First-principles data

## Sn2Rh2Sr (I4/mmm)
rev-vdW-DF2 results
volume: 23.5 Å³ per atom

## WTaSe2Te2 (P3m1), under biaxial strain of +0.5% in the (0001) plane
r2SCAN+rVV10 results
volume: 24.2 Å³ per atom

## Hf3MgN4 (Pm-3m)
rSCAN results
volume: 11.1 Å³ per atom

## GaTiLaGe2 (I-4m2)
PBEsol results
volume: 19.7 Å³ per atom

## Zr2Se (P63/mmc), under biaxial strain of +1% in the (11-20) plane
r2SCAN results
theoretical VBM–CBM gap: 0.00 eV

## ZnCdMn2O4 (I-42m)
PBEsol+SOC results
remark: not the ground state
DOS within ~0.2 eV of E_F: 0.207 states/eV per atom
largest atomic spin magnetic moment: 4.292 Bohr magnetons
maximum absolute local orbital moment: 0.004 Bohr magnetons

## WSe3 (Im-3), -2% biaxial strain in the (001) plane
HISS results
E_strain: -6.734 meV per atom
mean in-plane normal stress in the tension-positive convention: -2.088 GPa

## CuZnSr2O4 (Amm2)
PBEsol results
enthalpy of formation: -1.88 eV/atom

## WVNbTi (F-43m), at 6 GPa
PBEsol results
volume: 15.0 Å³ per atom

## Cd3Al3Sb3SO2 (Cm)
r2SCAN+D3(BJ) results
DOS within ~0.4 eV of E_F: 0.113 states/eV per atom

## Zn5MgS4Se2 (P3m1)
optB86b-vdW results
remark: doubtful: it includes the strain energy of another functional's geometry
enthalpy of formation: -0.91 eV/atom

## MnScAgCl6 (P312)
PBEsol results
K_0: 38 GPa

## β-Ga2O3
MACE-MPA-0 (machine-learned potential) results
volume: 10.9 Å³ per atom
expt.: volume 10.44 Å³/atom (273 K, diffraction)

## Ga2HgS2Se2 (C2), at 3 GPa
DD-RSH-CAM results
theoretical minimum direct band gap: 2.615 eV

## SnCsTe2S (P1)
PET-OMat-S (machine-learned potential) results
Debye temperature (elastic): 94.46 K

## ZnBeTeS (Pm)
SG4 results
enthalpy of formation: -0.51 eV/atom

## Sr3SSe2 (P-3m1)
r2SCAN results
volume: 29.7 Å³ per atom

## Mo3Nb2W (P4/mmm)
PET-OMAD-S (machine-learned potential) results
lowest zone-center optical phonon frequency (negative if imaginary): 85.10 1/cm

## Al2GaInSb4 (P-4m2)
PET-OMAD-S+D3(BJ) (machine-learned potential) results
K_0: 52 GPa

## Cd5S3Se2 (I-4m2), ε_[001] = -2%, uniaxial
HSE06 results
⟨ε_⊥⟩: 0.833 %

## Ti3RuRh2 (P4/mmm)
HSE06 results
theoretical VBM–CBM gap: 0.00 eV

## GeSi2 (Imma)
PET-OMat-S (machine-learned potential) results
volume: 21.4 Å³ per atom

## AgTeF6 (Fm-3m)
r2SCAN results
lattice parameter a: 8.602 Å
crystallographic density D_x: 3.647 g/cc
average distance from each atom to its closest neighbor: 2.028 Å

## Ca2MoSeO8 (I-4)
LDA results
remark: doubtful
CBM effective mass: 5.35 m₀

## 4H-Cu (P63/mmc)
GFN1-xTB (tight binding) results
volume: 14.0 Å³ per atom
expt.: Cu (Fm-3m): volume 11.81 Å³/atom (diffraction)

## Zn7CaO8 (P3m1)
rigid-ion Morse (force field) results
volume: 12.3 Å³ per atom

## fcc Pt, ε_[111] = +2%, uniaxial
PBEsol results
electron-phonon resistivity at 300 K: 8.1 uOhm cm
expt.: unstrained Pt (face-centered cubic, Fm-3m): resistivity 10.6 μΩ cm

## Al2InNAs2 (Cm)
r2SCAN results
crystallographic density D_x: 4.760 g/cc
average distance from each atom to its closest neighbor: 2.155 Å
lattice parameter a: 12.69 Å
cell parameter along the b axis: 3.744 Å
cell length c: 5.323 Å
β angle of the conventional unit cell: 113.4 deg

## ZnCdO2 (P-4m2)
LDA results
volume: 13.2 Å³ per atom

## SnIn2Sr3Ge (Imm2)
SevenNet-l3i5 (machine-learned potential) results
enthalpy of formation: -0.55 eV/atom

## Ca4As2BrI (R-3m), +4.5% shear strain between [11-20] and [1-100]
PBEsol results
E_strain: 4.437 meV per atom
stress in shear: 1.106 GPa

## Mo5V3 (P4/mmm)
r2SCAN results
DOS within ~0.2 eV of E_F: 0.559 states/eV per atom